Q: What does r2SCAN+rVV10 give for a 2D form of CrSCl (parallel-stacked bilayer, Cl on top of Cr)?
A: The magnetization M is 1.0 Bohr magnetons per atom.

Q: What does GGA-PBEsol give for Nb3TaTiMo2 (space group R-3m) (2 + 2 superlattice)?
A: The volume is 17 Å³ per atom.

Q: What does GGA-PBEsol give for PtCoLa (space group #74)?
A: The magnetization M is 0.1 Bohr magnetons per atom.

Task: estimate the GGA-PBEsol result for FeCu3Se4 (space group #215).
Answer: lattice parameter along the a axis 5.435 Å, D_calc 5.816 g/cm³, average nearest-neighbor distance 2.361 Å and avg. distance from Se to its 4 NNs 2.363 Å

Task: estimate the MN12-L result for Ga2SSe2 (space group #109).
Answer: median photon energy of the optical transitions 5.974 eV

Task: estimate the PET-OMat-S (machine-learned potential) result for AuCuTi (space group #191) ((2+2) SL).
Answer: volume 16 Å³ per atom

Q: What does PET-OMat-S (machine-learned potential) give for Fe2RuRhPt2 (space group P4mm) (1 + 1 superlattice) (remark: not the ground state)?
A: The formation energy is -0.1 eV/atom.

Task: estimate the r²SCAN result for Au2MnRhS4 (space group P2/c) (2 + 2 superlattice).
Answer: density of states within about 0.4 eV of the Fermi energy 0.304 states/eV per atom, spin polarisation near the Fermi level 41.35 % and largest single-site spin moment (m_max) 3.448 μB

Task: estimate the rVV10 result for NbHfSeSTe2 (space group #156) ((1+1) SL).
Answer: B0 34 GPa

Q: What does HSE give for PtGaSi (space group P4/nmm) (remark: doubtful: it includes the strain energy of another functional's geometry)?
A: The formation energy is -0.6 eV/atom.

Q: What does GGA-PBEsol give for YCaSeS (space group #99) ((2+2) SL)?
A: The formation energy is -2.0 eV/atom.

Q: What does BLYP give for LaPdGa2 (space group Cmcm)?
A: The calculated band gap is 0.0 eV.

Task: estimate the GGA-PBEsol result for Al2SbAs (space group Cmmm) (1 + 1 superlattice).
Answer: B0 56 GPa

Q: What does LDA give for Pd3TaMg2 (space group #123)?
A: The density of states within about 0.4 eV of the Fermi energy is 0.457 states/eV per atom.

Task: estimate the OFR2 result for Au2PdCuPt2Ti2 (space group #115) ((1+1) SL).
Answer: density of states within about 0.4 eV of the Fermi energy 0.588 states/eV per atom

Q: What does r²SCAN give for LaTa2Sn2 (space group I4/mmm)?
A: The volume is 24 Å³ per atom.

Q: What does r²SCAN give for ordered Ag2PbSe1.5S1.5 (space group #8) ((1+1) SL)?
A: The volume is 27 Å³ per atom.

Q: What does HSE12s give for a 2D form of SrH2S2?
A: The electron affinity (EA) is 1.1 eV.

Q: What does SOGGA give for NiAs-type IrSn (space group P63/mmc)?
A: The volume is 19 Å³ per atom.
When it is measured, the volume is 19.05 Å³/atom (diffraction).

Task: estimate the r²SCAN result for LiCuGeSe3 (space group P1) (1 + 1 superlattice).
Answer: hole effective mass (harmonic mean over directions) 0.260 mₑ

Q: What does r²SCAN give for ordered Zn0.5Cd0.5S (space group #123) ((3+3) SL)?
A: The D_calc is 5.443 g/cm³, the average nearest-neighbor distance is 2.523 Å, the lattice parameter along the a axis is 3.758 Å, the unit-cell parameter c is 15.67 Å, the avg. distance from Cd to its 6 NNs is 2.691 Å and the avg. distance from Zn to its 6 NNs is 2.595 Å.

Task: estimate the HSE result for MoPt3 (space group Pm-3m).
Answer: density of states within about 0.4 eV of the Fermi energy 0.524 states/eV per atom, spin polarisation near the Fermi level 62.24 % and largest single-site spin moment (m_max) 1.843 μB

Q: What does r²SCAN give for GaYSi2 (space group #123)?
A: The calculated band gap is 0.0 eV.

Q: What does SOGGA give for CdMnCs2Br6 (space group #164) ((1+1) SL)?
A: The formation energy is -1.3 eV/atom.